Computed values

Calculations on vacancy-mediated S diffusion on the O sublattice in sapphire (Al2O3) (path: the lowest for long-range travel, charge +2) with HSE06 (remark: not checked against measurements) yield a migration barrier of 2.35 eV.

Calculations on Pd on Ru's site at the top of the slip by 1/3[-12-10] on (10-10) in Ru in P63/mmc with r²SCAN yield a Bader charge of Pd (on the site nearest the fault plane) of -0.27 e, a distance from Pd to its nearest atom (on the site nearest the fault plane) of 2.576 Å, a Bader charge of Pd (far from the fault) of -0.28 e, a distance from Pd to its nearest atom (far from the fault) of 2.67 Å and a relaxation volume (far from the fault) of 1.2 Å³.

Calculations on a C atom (bonded to 2 O and C) of intact adsorbed acetic acid on bare amorphous InGaZnO4 (coverage 0.86 per nm²) with HSE06 ΔSCF on r²SCAN+rVV10 geometries (remark: its lab check passed, but had no case like this; one small patch, and a learned potential made the glass; at best metastable, as a reacted form is lower; less sure, as electrons probably drifted into a level that the hole pulls down) yield a core-level C 1s binding energy (from the vacuum level of the adsorbate-free surface, calibrated to one measured line) of 295.12 eV.

With ωB97M-V//ωB97X-D3(BJ), we obtain for gas-phase fragmentation of the MoF2Cl3⁻ anion to MoF2Cl2⁻ and atomic chlorine (remark: not checked against measurements) a dissociation energy at 0 K of 3.60 eV.

With LAK + Boltzmann transport, we obtain for Pmmn Cu3Al(100) with a flat, clean surface (primitive surface cell, with the a axis shorter than b) (remark: the same calculation in r2SCAN missed its lab check on pure metals) a diffuseness 1 - p of electron scattering (share of drift momentum lost, 0 if specular) of 0.107, an added resistivity times thickness per surface of a thick film (averaged over current directions) of 1.88 μΩ cm nm, an added resistivity times thickness per surface of a thick film (current along [001]) of 1.48 μΩ cm nm, an added resistivity times thickness per surface of a thick film (current along [010]) of 2.29 μΩ cm nm, a diffuseness 1 - p of electron scattering (share of drift momentum lost, 0 if specular) (before relaxation) of 0.106 and an added resistivity times thickness per surface of a thick film (if it were fully diffuse) of 17.66 μΩ cm nm.

Calculations on the Ruddlesden-Popper form of Ba2TiO4 ((001) film at +2% biaxial strain, space group Cmcm, the ideal Ruddlesden-Popper cell's axes a ≤ b) with LDA (remark: the same calculation in PBEsol on the r2SCAN+rVV10 structure missed its lab check) yield an optical permittivity along a of 5.08, an optical permittivity along b of 5.08 and an optical permittivity along c of 5.06.

Calculations on SrCo2Al9 in P6/mmm (r2SCAN structure) with HSE06 + Boltzmann transport with a constant mean free path (remark: not checked against measurements) yield a transverse orbital magnetoresistance Δρ/ρ (averaged over three axes, with field times mean free path at 100 T nm) of 0.79 %, a transverse orbital magnetoresistance Δρ/ρ (averaged over three axes, with field times mean free path at 1000 T nm) of 23 %, a longitudinal orbital magnetoresistance Δρ/ρ (averaged over three axes, with field times mean free path at 100 T nm) of 0.27 % and a longitudinal orbital magnetoresistance Δρ/ρ (averaged over three axes, with field times mean free path at 1000 T nm) of 7.2 %.

Calculations on an O atom (bonded to 1 In and 3 Ga at 1.88 to 2.13 Å) in amorphous In-Ga oxide (In:Ga = 1:5) (defect-free, quenched sample 1) with HSE06 on r²SCAN geometries (remark: such values missed their lab check; a learned potential made the glass) yield a quadrupole coupling C_Q of ¹⁷O of -1.47 MHz.

Calculations on the gas-phase DEA reaction C2F5CH=CH2 + e⁻ → CH2CHCF2CF2 + F⁻ (parent molecule: 3,3,4,4,4-pentafluoro-1-butene) with PBE0-D3(BJ)//ωB97X-D3(BJ) (remark: not checked against measurements) yield a thermochemical threshold energy at 0 K of 1.97 eV.

Calculations on the electron-impact fragmentation of Te(OH)2 gas into the positive ion Te(OH)⁺ and the negative ion OH⁻ with B2GP-PLYP-D3(BJ)//ωB97X-D3(BJ) (remark: not checked against measurements) yield a thermochemical threshold energy at 0 K of 9.61 eV.

Calculations on a neutral Li atom interacting with a neutral Y atom in vacuum (lowest electronic state found, relative to the separate atoms) with scalar-relativistic LDA (remark: not checked against measurements) yield an interaction energy (0.1 Å apart) of 8114.4 eV, an interaction energy (0.125 Å apart) of 5617.8 eV, an interaction energy (0.15 Å apart) of 4065.0 eV, an interaction energy (0.2 Å apart) of 2350.2 eV, an interaction energy (0.25 Å apart) of 1510.1 eV and an interaction energy (0.3 Å apart) of 1044.3 eV.

With PBEsol, we obtain for polar orthorhombic (Pca21) HfO2 with Mg on 3.12% of the cation sites and compensating vacancies on 1.56% of the O sites (clamped to the polar phase's (001) plane at 0% biaxial strain, in its own lowest orientation, one quasi-random Hf31MgO63 cell) (remark: not checked against measurements) a shortest edge of the pseudocubic cell of 5.015 Å, a middle edge of the pseudocubic cell of 5.053 Å and a longest edge of the pseudocubic cell of 5.221 Å.

Calculations on AlCl3 on fluorinated rutile SnO2(110) (4.7 terminal F and 4.7 bridging F per nm²) (coverage 0.78 per nm², intact) with RPBE-D3//r²SCAN+rVV10 (remark: not checked against measurements; the gap nearly closes, so it's sensitive to the cell and method; depends on the slab's thickness; counts from the monomer, though the vapour can be largely dimers; at best metastable, as a reacted form is lower in r2SCAN+rVV10) yield an adsorption energy (negative if bound) of -0.99 eV.

With ωB97M-V//ωB97X-D3(BJ), we obtain for gaseous TeS2 (name: tellurium disulfide) a ground-state spin multiplicity of 1.

Calculations on Sn on C's site at the perfect 60° dislocation in C in Fd-3m (Burgers vector 1/2⟨110⟩, line along ⟨110⟩, glide plane (111), core structure: glide set, with a 5/7 ring and its core atoms paired along the line, one defect per 10.1 Å of line) with r²SCAN yield a distance from Sn to its nearest atom (in the bulk, charge 0) of 1.88 Å, a Löwdin charge of Sn (in the bulk, charge 0) of 1.38 e and a relaxation volume (in the bulk, charge 0) of 17.1 Å³.

With r²SCAN, we obtain for GaPPt5 in P4/mmm, #123 (remark: the lattice has imaginary phonons at 295 K in one or more functionals) a lattice constant a of 3.913 Å and a lattice constant c of 6.889 Å. Experimentally, GaPPt5 (P4/mmm) has a = 3.9, c = 6.856 Å (tetragonal 1-5-1 layered structure, 300 K, synchrotron powder XRD).

With scalar-relativistic r²SCAN, we obtain for a neutral Ag atom interacting with a neutral I atom in vacuum (lowest electronic state found) a highest occupied orbital energy (1.4 Å apart) of -6.53 eV, a highest occupied orbital energy (1.5 Å apart) of -6.36 eV, a highest occupied orbital energy (1.6 Å apart) of -6.26 eV, a highest occupied orbital energy (1.8 Å apart) of -6.16 eV, a highest occupied orbital energy (2 Å apart) of -6.13 eV and a highest occupied orbital energy (2.2 Å apart) of -6.11 eV.

Calculations on hcp Re in P63/mmc with r²SCAN + SOC + Boltzmann transport (remark: the phonons aren't converged; the lattice has imaginary phonons at 295 K in one or more functionals) yield a phonon-limited resistivity at 373 K (along a) of 21.9 μΩ cm, a phonon-limited resistivity at 373 K (along c) of 17.9 μΩ cm and a phonon-limited resistivity at 373 K (averaged over directions) of 20.4 μΩ cm.

Calculations on interstitial N in diamond cubic Si in Fd-3m (charge -1, C2 symmetry, local vibrational mode: the 2nd highest of 2) with r²SCAN yield a share of the mode's kinetic energy (on a Si 1.64 Å from the defect's N, the higher in share of 2 such) of 0.40, a share of the mode's kinetic energy (on a Si 1.64 Å from the defect's N, the lower in share of 2 such) of 0.40 and a share of the mode's kinetic energy (on the defect's N) of 0.18.

Calculations on bond scission in a free Te(OH)2 molecule to form Te(OH) and OH with CCSD(T)//ωB97X-D3(BJ) (remark: not checked against measurements) yield a bond dissociation energy at 0 K of 2.90 eV.

With ωB97M-V//r²SCAN+rVV10, we obtain for the reaction Si-H* + SiH2Cl2 → Si-SiH2Cl* + HCl (ligand exchange on a hydrogen-ended surface) on hydrogen-terminated (100) surface of Si0.5Ge0.5 (2×1 reconstruction, one H per dimer atom) (1.22 nm² cell) (remark: not checked against measurements; one random arrangement of the alloy) an adsorption energy before reaction (negative if bound) of -0.37 eV, a reaction energy (from the separated reactants to the separated products) of 0.66 eV, a reaction energy (from the separated reactants to the adsorbed products, before desorption) of 0.42 eV and a desorption energy of the gaseous product of 0.24 eV.

Calculations on the reaction [C2H3O2]H* + Hf(NMe2)4 → [C2H3O2]Hf(NMe2)3* + HNMe2 (Hf(NMe2)4 = tetrakis(dimethylamido)hafnium) at a full inhibitor layer of acetic acid (bound by AcOH + OH* → C2H3O2* + H2O; 3.9 per nm²) on a-Ta2O5 slab with 4.7 surface OH per nm² (1.27 nm² cell, gas at 10 Pa) with transition-state theory on optB88-vdW//r²SCAN+rVV10 (remark: not checked against measurements; an upper limit; one patch of a glass that a learned potential made; the slab has a lower form; with estimated vibrations) yield a log10 of the net rate per site in s⁻¹, ignoring competing reactions (150 °C) of 4.1, a log10 of the net rate per site in s⁻¹, ignoring competing reactions (250 °C) of 4.1 and a log10 of the net rate per site in s⁻¹, ignoring competing reactions (350 °C) of 4.0.

With ωB97M-V//ωB97X-D3(BJ), we obtain for the ion-pair process e⁻ + Mo(CO)3(NH3) → [Mo(CO)2(NH3)]⁻ + [CO]⁺ + e⁻ (gas phase) (remark: not checked against measurements) a thermochemical threshold energy at 0 K of 16.05 eV.

With (RPA+rSE)@PBEsol//r²SCAN+rVV10, we obtain for the reaction HCl(g) → HCl(surface, split or whole) on HCl-adsorbed bixbyite Y2O3(111) (6.2 HCl/nm², initially bare) (1.94 nm² cell) (remark: not checked against measurements; a rebuilt layer, which a real surface needn't reach; rSE may overbind here) a mean reaction energy (from zero up to this coverage) of -2.03 eV.

With PBEsol, we obtain for a substitutional Ru atom (Ru_Nb) in Nb (remark: this method makes the host too soft in shear; a doubtful electronic state; this method missed its lab check) a change in formation energy at a hydrostatic volume change of -1.5% of -90 meV, a change in formation energy at a hydrostatic volume change of +1.5% of 88 meV, a change in formation energy at -2% biaxial strain in the (110) plane of -51 meV, a change in formation energy at +2% biaxial strain in the (110) plane of 73 meV, a change in formation energy at -1% strain under uniaxial stress along [100] of -19 meV and a change in formation energy at +1% strain under uniaxial stress along [100] of 18 meV.

Calculations on GeI4 on the (101) face of low-cristobalite SiO2 bearing 4.9 single silanol groups per nm² (coverage 0.61 per nm², intact) with HSE06-D3//r²SCAN+rVV10 (remark: the same calculation in r2SCAN+rVV10 missed its lab check) yield an adsorption energy (negative if bound) of -0.91 eV.

Calculations on B on Si's site in HfSiO4 in I41/amd (charge 0, spin 1/2, about Cs symmetry, nucleus: Hf with 8 O at 2.08 to 2.37 Å, 2.37 Å from the atom with the most spin) with DD-PBE0 on HSE06 geometries (remark: the isotropic part lacks core polarization) yield an isotropic ¹⁷⁷Hf hyperfine coupling a of -9.98 MHz and an axial ¹⁷⁷Hf hyperfine coupling b (A∥ = a + 2b) of -0.50 MHz.

Calculations on substitutional P at a top-layer Si site of the Si-terminated NbSi2(10-12) surface with r²SCAN+rVV10 on rescaled rev-vdW-DF2 geometries (remark: the same calculation in rev-vdW-DF2 missed its lab check on pure metals) yield a substitution energy (P taken from gaseous PH3 minus 3/2 H2, Si returned to solid Si) of -1.15 eV and a segregation energy (from the like site 4.1 Å deep, negative if this site is favored) of -0.76 eV.

Calculations on the gas-phase reaction e + Mo(N2) → N2⁺ + Mo + 2e with r²SCAN-D4//ωB97X-D3(BJ) (remark: not checked against measurements) yield a thermochemical threshold energy at 0 K of 15.58 eV.

With r²SCAN, we obtain for an interstitial H2 molecule in a-InGaZnO of composition In:Ga:Zn = 1:1:2 (mean over sites beside voids, Fermi level at the conduction band minimum, against H2 gas) (remark: a learned potential made the glass; not checked against measurements) a formation energy (charge 0, where H2 stays whole) of 0.11 eV.

With r²SCAN+rVV10, we obtain for Fe substituting for Ti at the head-to-tail 90° (101) domain wall in tetragonal PbTiO3 (charge -1, defect at (0.5, 0.5, 0.5) of the non-polar parent's cell, one defect per 89 Å² of wall) (remark: not checked against measurements; the periodic cell distorts the wall's potential step; uncorrected for its images' field, which can attract the wall) a binding energy to the wall (positive if they attract) of 0.044 eV and a size of its energy difference between the two domains of 0.001 eV.

With PBE0-D3(BJ), we obtain for gaseous Mo(CO)5(NCMe) (NCMe: acetonitrile) a shortest Mo-C distance (centre to ligand) of 1.979 Å, a longest Mo-C distance (centre to ligand) of 2.043 Å, a Mo-N distance (centre to ligand) of 2.179 Å, an intrinsic atomic orbital charge on the central Mo of 0.26 e and a Bader charge on the central Mo of 1.37 e.